First-principles data

Q: What does LDA (VWN) give for Ta2NbMoP4 (P3m1) (under biaxial strain of +3% in the (0001) plane)?
A: The electronic density of states near the Fermi level (within about 0.2 eV) is 0.292 states/eV per atom.

Q: What does AM05 give for CaZn2Pb2 (P4/nmm)?
A: The electronic density of states near the Fermi level (within about 0.2 eV) is 0.288 states/eV per atom.

Task: estimate the PET-OMat-S (machine-learned potential) result for AuCu3-type ScIn3.
Answer: V/N 24 Å^3/atom
Measurements on it find a volume of 22.18 Å³/atom (diffraction).

Task: estimate the LDA+U result for Na4FeO3 (Cc).
Answer: net spin moment 0.5 μ_B/atom

Q: What does rSCAN give for Bi2FeAlO6 (C2/m) (remark: doubtful: it includes the strain energy of another functional's geometry)?
A: The enthalpy of formation is -1.7 eV/atom.

Task: estimate the PBE result for Ba2SrTi3O9 (Cmmm).
Answer: me* 0.60 mₑ

Task: estimate the RPBE result for WP (P-6m2).
Answer: electronic density of states near the Fermi level (within about 0.2 eV) 0.407 states/eV per atom and average electron speed at the Fermi level 6.461 10⁵ m/s

Q: What does MACE-MPA-0 (machine-learned potential) give for VZr2CN2 (I4mm)?
A: The lowest ω_opt(Γ) (< 0 if imaginary) is 68.24 1/cm.

Q: What does PBE+U give for Eu2Rh9B6 (P6/mmm)?
A: The maximum site-projected spin moment is 6.620 Bohr magnetons.

Task: estimate the PBEsol result for hexagonal-diamond Ge (under biaxial strain of +1.5% in the (0001) plane).
Answer: calculated band gap Eg 0.0 eV

Task: estimate the PBE result for Y2ScBN4 (I4/mmm).
Answer: lowest ω_opt(Γ) (< 0 if imaginary) -487.8 1/cm

Task: estimate the MACE-MPA-0 (machine-learned potential) result for In5AlN5P (P3m1).
Answer: enthalpy of formation -0.1 eV/atom

Task: estimate the LDA result for Na3RbF4 (Pm-3m) (remark: doubtful).
Answer: mh* (harmonic average over directions) 1.593 mₑ

Task: estimate the PBEsol result for HfTa3Si4 (Pm).
Answer: V/N 15 Å^3/atom

Q: What does MACE-MPA-0 (machine-learned potential) give for CoCl2 (I-42d) (remark: not the ground state)?
A: The V/N is 29 Å^3/atom.
In the lab, CoCl2 (R-3m) shows a volume of 21.09 Å³/atom (diffraction).

Task: estimate the LDA result for IrSi (Pm-3m).
Answer: V/N 13 Å^3/atom
Experiment gives IrSi (Pnma) a volume of 13.99 Å³/atom (diffraction).

Q: What does rev-vdW-DF2 give for PbSi3C (C2/m) (external pressure of 2 GPa)?
A: The maximum distance from C to its first-shell neighbors is 1.557 Å and the volumetric strain is -3.476 %.

Task: estimate the PBEsol result for Ta4Ru2C3N3 (P-62m) (under biaxial strain of +1.5% in the (10-10) plane) (remark: doubtful).
Answer: electronic density of states near the Fermi level (within about 0.4 eV) 0.557 states/eV per atom

Task: estimate the PW91 result for rock-salt YS (Fm-3m).
Answer: electronic density of states near the Fermi level (within about 0.2 eV) 0.458 states/eV per atom and average electron speed at the Fermi level 8.766 10⁵ m/s

Q: What does LDA give for PdPtI4 (Pc)?
A: The lowest ω_opt(Γ) (< 0 if imaginary) is 40.93 1/cm.

Q: What does GFN1-xTB (tight binding) give for GeSi3 (R3m) (+3% biaxial (0001) strain at constant perpendicular cell length)?
A: The energy relative to the unstrained structure is 22.06 meV atom⁻¹ and the mean in-plane stress (negative in compression) is 4.697 GPa.

Q: What does PBEsol give for KSrCO3F (P-6m2)?
A: The me* is 0.59 mₑ.

Task: estimate the PBE result for RuCoPtNi (Pmmm) (remark: doubtful).
Answer: V/N 13 Å^3/atom

Task: estimate the PBE result for Ba2BiTaO6 (P4/mmm) (external pressure of 8 GPa).
Answer: lattice parameter along the a axis 4.242 Å, lattice parameter c 8.505 Å, mass per unit volume 8.253 g/cm3, average nearest-neighbour interatomic distance 2.235 Å, d_min(O–first shell) 1.922 Å and maximum distance from O to its first-shell neighbors 2.121 Å

Q: What does revPBE+D3 give for wurtzite ZnS (remark: without LO-TO splitting)?
A: The highest-frequency Γ mode without LO–TO splitting is 349 1/cm.
As measured, ZnS (F-43m) has a highest zone-centre phonon of 277.5 cm⁻¹ (16 K, Raman scattering).

Q: What does CHGNet 0.3.0 (machine-learned potential) give for Li2TaNbO6 (R3) (under biaxial strain of +1% in the (0001) plane)?
A: The energy relative to the unstrained structure is 1.170 meV atom⁻¹ and the mean in-plane stress (negative in compression) is 1.637 GPa.

Q: What does r2SCAN give for Ta5V2C6Si (R3m) (+3% biaxial strain in the (0001) plane)?
A: The lattice parameter along the a axis is 3.200 Å, the lattice parameter c is 55.94 Å, the mass per unit volume is 11.12 g/cm3, the average nearest-neighbour interatomic distance is 2.222 Å, the d_min(Si–first shell) is 2.747 Å and the maximum distance from Si to its first-shell neighbors is 3.200 Å.

Q: What does GLLB-SC give for CdTeMoO6 (P-42_1m) (-4.5% biaxial (001) strain at constant perpendicular cell length)?
A: The me* is 1.40 mₑ.

Task: estimate the r2SCAN result for spinel MgCr2S4 (fixed CdCr2S4 cell).
Answer: lowest ω_opt(Γ) (< 0 if imaginary) 132.3 1/cm

Task: estimate the PBEsol result for C54 TiSi2 (Fddd).
Answer: electronic density of states near the Fermi level (within about 0.2 eV) 0.374 states/eV per atom

Task: estimate the PBE result for Zr3Si3N8 (R3) (+1% uniaxial deformation along [0001]).
Answer: lattice parameter along the a axis 9.272 Å, lattice parameter c 6.814 Å, mass per unit volume 4.616 g/cm3, average nearest-neighbour interatomic distance 1.816 Å, d_min(Si–first shell) 1.715 Å and maximum distance from Si to its first-shell neighbors 1.829 Å

Q: What does MACE-MPA-0 (machine-learned potential) give for Cd2Zn2S3Te (P3m1)?
A: The elastic stiffness c44 is 12.55 GPa, the ν (Hill average) is 0.347, the aggregate compressional wave velocity VP is 3.770 km/s, the speed of sound (shear waves, polycrystal) is 1.823 km/s and the Debye temperature derived from elastic moduli is 207.8 K.